Computed values

Q: What does PW91 give for rock-salt YAs (space group Fm$\bar{3}$m, cubic) (remark: without LO-TO splitting)?
A: The highest zone-center phonon is 178 cm-1.

Task: estimate the PBE+D3 result for GaN (+3% equibiaxial strain in (11$\bar{2}$0)) (remark: without LO-TO splitting).
Answer: highest zone-center phonon 619 cm-1
Experimentally, unstrained GaN (P63mc) has a highest zone-centre phonon of 692 cm⁻¹ (300 K, inelastic x-ray scattering).